{"compound": "Y2CoPdC", "space_group": "P4/mmm, No. 123", "system": "+2% biaxial strain in the (001) plane", "method": "PBEsol", "average volume per atom [Å³ per atom]": 17.8}
{"compound": "V2O5", "space_group": "Pmma, No. 51", "method": "PBEsol", "average volume per atom [Å³ per atom]": 11.3, "observed": "V2O5 (Pmmn): volume = 12.65 Å³/atom (diffraction)"}
{"compound": "Nb2Co3Si", "space_group": "P63/mmc, No. 194", "method": "SOGGA", "average volume per atom [Å³ per atom]": 12.3}
{"compound": "cubic perovskite LaTiO3", "method": "SCAN", "average volume per atom [Å³ per atom]": 12.2, "observed": "volume = 12.05 Å³/atom (diffraction)"}
{"compound": "Ir2NiCu2Al5", "space_group": "Cm, No. 8", "system": "+3% biaxial strain in the (010) plane", "method": "PET-OMAD-S (machine-learned potential)", "average volume per atom [Å³ per atom]": 14.7}
{"compound": "BaSeCl", "space_group": "C2/m, No. 12", "method": "HSE06", "average volume per atom [Å³ per atom]": 31.6}
{"compound": "C8H8OSe2", "space_group": "P-1, No. 2", "system": "at 2 GPa", "method": "HSE06+D3", "average volume per atom [Å³ per atom]": 9.8}
{"compound": "ZrGeO4", "space_group": "C2/m, No. 12", "method": "SevenNet-0+D3(BJ) (machine-learned potential)", "average volume per atom [Å³ per atom]": 13.3, "observed": "ZrGeO4 (I41/a): volume = 10.41 Å³/atom (diffraction)"}